According to GGA-PBE, Cd3MgS6Zn2 (P3m1) ([1-100] axis strained uniaxially by -0.75%) has a ΔE vs. the undeformed cell of 0.257 meV per atom and a uniaxial stress σ (positive in tension) of -0.418 GPa.

According to GGA-PBEsol, Hf2O8PbSi (Pm) has an E_form of -2.6 eV atom⁻¹.

According to GGA-PBE, F4PbSr (R-3m) ((0001)-plane biaxial strain: +2%) has a strain component in the direction normal to (0001) of -1.971 %.

At the EAM (force field) level, FeNi9Pt2 (P4/mmm) shows a volume of 11 A^3/atom.

At the PET-MAD-S 1.6 (machine-learned potential) level, CSi9 (R3m) shows an arithmetic mean of the Voigt and Reuss shear moduli of 60.50 GPa, a VRH Young's modulus of 150.8 GPa, an elastic stiffness c11 of 172.2 GPa, an elastic stiffness c12 of 58.53 GPa, an elastic stiffness c13 of 51.90 GPa and an elastic stiffness c33 of 228.3 GPa.

According to GGA-PBEsol, GaAlAsSb (C2/m) has a volume of 20 A^3/atom.

At the GGA-PBEsol level, CdO6Si2Zn (Cm) ((010)-plane biaxial strain: +0.75%) shows an electron effective mass of 0.30 m₀.

At the GGA-PBEsol level, O8Si3Sn (Immm) shows an electron effective mass of 0.34 m₀.

At the r²SCAN level, a free-standing 2D crystal of S5Sc2Sn2 shows an ionization potential (IP) of 5.8 eV.

At the PW91 level, H4KN2Na (Pm) (pressure: 4.5 GPa) shows a calculated minimum vertical band gap of 2.225 eV.

At the GGA-PBE level, HfWO5 (I4mm) shows a volume of 20 A^3/atom.

At the GGA-PBEsol level, HfO6Pb2Ti (Amm2) shows a hole conductivity effective mass (directional harmonic mean) of 0.540 m₀.

At the HSE06@PBE level, cubic pyrochlore Ca2Nb2O7 ((110)-plane biaxial strain: +1%) shows a calculated band gap E_g of 3.7 eV. Experimentally, unstrained Ca2Nb2O7 (phase not stated) has a band gap of 4.3 eV (powder).

At the CHGNet 0.3.0 (machine-learned potential) level, Ba2FeO6Ta (P4/mmm) (remark: not the ground state) shows a softest optical mode frequency at q = 0 (negative if unstable) of -27.91 cm^-1.

At the PBE+D3(BJ) level, AsIn4Sb3 (P-4m2) (pressure: 3 GPa) shows a volume of 32 A^3/atom.

According to GGA-PBE, MoP3TaW (R3) has a DOS within ~0.2 eV of E_F of 0.484 states/eV per atom.

At the GGA-PBE level, FeHSe2 (Pnnm) shows a magnetic moment per atom of 0.2 μ_B/atom.

At the r²SCAN+rVV10 level, N2PbSi (P3m1) ((0001)-plane biaxial strain: +0.5%) (remark: doubtful) shows an electron effective mass of 0.60 m₀.

According to GGA-PBEsol, CuGaS2 (P3m1) ((0001)-plane biaxial strain: +1%) has a volume of 19 A^3/atom. When unstrained CuGaS2 (I-42d) is measured, the volume is 18.75 Å³/atom (diffraction).

According to MACE-MPA-0 (machine-learned potential), As2Ga5P3 (R3m) has an elastic stiffness c44 of 36.15 GPa.

At the PBE+D3(BJ) level, Mg3O4Zn (Pm-3m) (strained +3.6% in shear between [001] and [110]) shows a ΔE vs. the undeformed cell of 4.904 meV per atom and a shear stress σ_s of 4.726 GPa.

At the r²SCAN level, Ag2O2Pd (Immm) (remark: without LO-TO splitting) shows a highest Γ-point phonon frequency of 474 cm^-1.

According to PBE+U, Bi2Mn3O8 (Cmce) has a volume of 13 A^3/atom.

At the GGA-PBEsol level, TaNbO5 (Pm) (remark: doubtful) shows a hole conductivity effective mass (directional harmonic mean) of 2.170 m₀.